With SevenNet-l3i5 (machine-learned potential), we obtain for Ti4ZnAs4Se (001) [No. 139] (film thickness 5.1 Å) a surface energy of 0.39 J/m^2.
Calculations on InAgGe2O6 (11-20) [No. 148] (film thickness 10.4 Å) with MACE-MPA-0 (machine-learned potential) yield a surface energy of 0.41 J/m^2.
With GGA-PBEsol, we obtain for nickel-site aluminum (site 4 of 4) in NiRuSi [No. 6] (1 of 8 replaced) an a of 5.027 Å, a cell length b of 3.830 Å, a lattice parameter c of 7.476 Å, an average bond length at the dopant site (13 nearest neighbors) of 2.651 Å and a lattice volume change on a per-atom basis of 1.373 %.
Calculations on a 2D sheet of Sn2TiS6 [No. 12] (1 monolayer) with GLLB-SC yield an electron effective mass m* of 0.82 m0.
With optB88-vdW, we obtain for Si3C2Sn [No. 36] (remark: doubtful: it includes the strain energy of another functional's geometry) a heat of formation of 0.37 eV/atom.
With r²SCAN+D3(BJ), we obtain for the (001) surface of Hg [Im-3m] (3.8 Å film) an electron affinity of 3.29 eV.
Calculations on a 2D sheet of hafnium trisulfide [No. 11] (3 layers thick) with PBE0@PBE yield a calculated minimum direct band gap of 2.727 eV. Experimentally, HfS3 (monoclinic ZrSe3-type, P21/m) has a smallest direct gap of 2.3 eV (nanostructure, UV-vis-NIR absorption).
With r2SCAN meta-GGA, we obtain for a neutral missing hafnium atom in ReHfSi [No. 157] (27 atoms per supercell) a N(E) within ~0.4 eV of EF of 0.474 states/eV per atom.
Calculations on titanium-site hafnium in titanium nitride (1 of 16 replaced) with GGA-PBE yield an a of 4.272 Å, an average bond length at the dopant site (6 nearest neighbors) of 2.169 Å and a lattice volume change on a per-atom basis of 1.651 %.
Calculations on the (110) surface of Heusler Ni2MnSn [Fm-3m] (6.4 Å film) with GGA-PBE yield a N(E) within ~0.2 eV of EF of 0.592 states/eV per atom, an electron spin polarization in an energy window around EF of -18.68 % and a max. atomic spin moment ms of 3.737 μ_B.
With GGA-PBEsol, we obtain for a neutral Ta vacancy (site 1 of 3) in Ta2NbC3 [P-6m2] (36-atom cell, from the pure elements) (remark: doubtful) a ΔEf of 4.64 eV.
With PET-OMAD-S (machine-learned potential), we obtain for silicon-site gallium in WSiC2 [No. 186] (1 of 8 replaced) a substitution energy of 1.26 eV.
With DFT-LDA, we obtain for M'-type yttrium tantalate (010) (film thickness 5.5 Å) an electron affinity of 3.24 eV.
With rVV10, we obtain for SnHfSe2Te2 [No. 10] a mean layer spacing of 6.553 Å.
Calculations on CrB-type VB [Cmcm] with DFT-LDA yield a N(E) within ~0.2 eV of EF of 0.312 states/eV per atom and a Fermi velocity averaged over the Fermi surface of 3.845 10⁵ m/s.
With r²SCAN+rVV10, we obtain for the (110) surface of rock-salt PbTe [Fm-3m] (18.2 Å film) an electron affinity of 3.96 eV. In experiments on PbTe (cubic, Fm-3m), the electron affinity is 4.6 eV (298 K).